Computed values

compound; symmetry; system; method; remark; result; lab value
HfSnS2Se2; P3m1; -2.25% uniaxial strain along [11-20], other dimensions held; SevenNet-l3i5+D3(BJ) (machine-learned potential); -; "elastic strain energy 4.198 meV atom⁻¹; uniaxial normal stress (compression negative) -2.559 GPa"; -
α-tungsten disilicide; -; -1% equibiaxial strain in (001); PET-OMat-S (machine-learned potential); -; V/N 13.5 A^3/atom; unstrained WSi2 (I4/mmm): volume 13.48 Å³/atom (diffraction)
monoclinic Li4Mg; C2/m; -1.5% equibiaxial strain in (001); MACE-MPA-0 (machine-learned potential); -; V/N 19.9 A^3/atom; -
tetragonal PTO; -; +0.75% equibiaxial strain in (100); GGA-PBEsol; without LO-TO splitting; highest optical phonon frequency at Γ 669 cm-1; unstrained PbTiO3 (tetragonal, P4mm): highest zone-centre phonon 794 cm⁻¹ (single crystal, A1(LO3) mode, Raman)